Computed values

According to PBE+D3(BJ), GaAlAsSb (R3m) has a bulk modulus of 57 GPa.
At the GGA-PBE level, LaIn3 (Pm-3m) shows a bulk modulus of 50 GPa.
At the MACE-MPA-0 (machine-learned potential) level, LiBiSn2O6 (P4/mmm) shows a bulk modulus of 150 GPa.
At the SevenNet-0 (machine-learned potential) level, TiSiC2 (Cm) shows a bulk modulus of 192 GPa.
At the GGA-PBEsol level, zirconium(III) nitride (ZrN) (Fm-3m) (in the TiN lattice) shows a bulk modulus of 669 GPa. When unstrained ZrN (cubic rocksalt, Fm-3m) is measured, the bulk modulus is 249 GPa.
At the GFN1-xTB (tight binding) level, GeSi3 (P3m1) shows a bulk modulus of 81 GPa.
According to GGA-PBEsol, barium aluminum tantalate (Ba2AlTaO6) (Fm-3m) has a bulk modulus of 176 GPa.
According to rigid-ion Morse (force field), Ba2SnZrO6 (P4/mmm) has a bulk modulus of 166 GPa.
According to MACE-MPA-0 (machine-learned potential), ScGa2AlO6 (R3) has a bulk modulus of 191 GPa.
At the PET-OMat-S (machine-learned potential) level, Ti2V2Si3Hf (Pmmm) shows a bulk modulus of 146 GPa.
According to GGA-PBEsol, Cu2InAlO4 (C2/m) has a bulk modulus of 154 GPa.
According to SevenNet-l3i5 (machine-learned potential), NaCuTaNbO6 (R3) has a bulk modulus of 153 GPa.
According to GGA-PBEsol, Zn2SSe (P-4m2) has a bulk modulus of 79 GPa.
According to r²SCAN, ZrSiC2 (P63mc) has a bulk modulus of 164 GPa.
At the GGA-PBE level, ScInN2 (P4/mmm) shows a bulk modulus of 177 GPa.
At the GGA-PBE level, VAlB4 (Pmmm) shows a bulk modulus of 239 GPa.
According to GGA-PBE, Ag2Y (Fd-3m) has a bulk modulus of 77 GPa.
At the PET-OMAD-S (machine-learned potential) level, MoTiN2 (P4/mmm) shows a bulk modulus of 299 GPa.
At the PET-OMat-S (machine-learned potential) level, wurtzite aluminium arsenide (P6_3mc) (in the GaAs lattice) shows a bulk modulus of 65 GPa. Experimentally, unstrained AlAs (zincblende, F-43m) has a bulk modulus of 77 GPa.
According to r²SCAN, yttrium monoaluminate (YAlO3) (R-3c) (remark: doubtful: the cell is unstable against strain in DFT) has a bulk modulus of 212 GPa. Experimentally, YAlO3 (GdFeO3-type perovskite, Pnma) has a bulk modulus of 192 GPa (isothermal, from high-pressure compression).
At the SevenNet-l3i5 (machine-learned potential) level, LaYCu2Sb4 (P4mm) shows a bulk modulus of 65 GPa.
According to GGA-PBE, Sn3Ge3Si2 (P3m1) has a bulk modulus of 50 GPa.
At the PET-MAD-S 1.6 (machine-learned potential) level, ZrWC (Pm) shows a bulk modulus of 217 GPa.
At the GGA-PBE level, CsCl-type CsI (Pm-3m) shows a bulk modulus of 15 GPa. In the lab, it shows a bulk modulus of 12.6 GPa (295 K, average of room-temperature measurements in Landolt-Börnstein).
According to MACE-MPA-0 (machine-learned potential), PtCd2 (Fm-3m) (on the lattice of PtGa2) has a bulk modulus of 252 GPa.
At the PET-OMat-S (machine-learned potential) level, Cu2CdTiTe4 (I-42m) shows a bulk modulus of 47 GPa.
At the PET-OMAD-S+D3(BJ) (machine-learned potential) level, InGaSb2 (F-43m) shows a bulk modulus of 50 GPa.
At the GGA-PBEsol level, TaNbSb2 (Imm2) shows a bulk modulus of 143 GPa.
According to PET-OMat-S (machine-learned potential), KHgCO3F (P-6m2) has a bulk modulus of 52 GPa.
At the GGA-PBEsol level, BiAlO3 (R3c) (at p = 5 GPa) shows a bulk modulus of 167 GPa.
According to r²SCAN, cinnabar-type cadmium(II) telluride (in the HgTe lattice) has a bulk modulus of 37 GPa. In experiments on unstrained CdTe (F-43m), the bulk modulus is 43.7 GPa.
At the SevenNet-l3i5 (machine-learned potential) level, Ag2TaNbO6 (R-3) shows a bulk modulus of 167 GPa.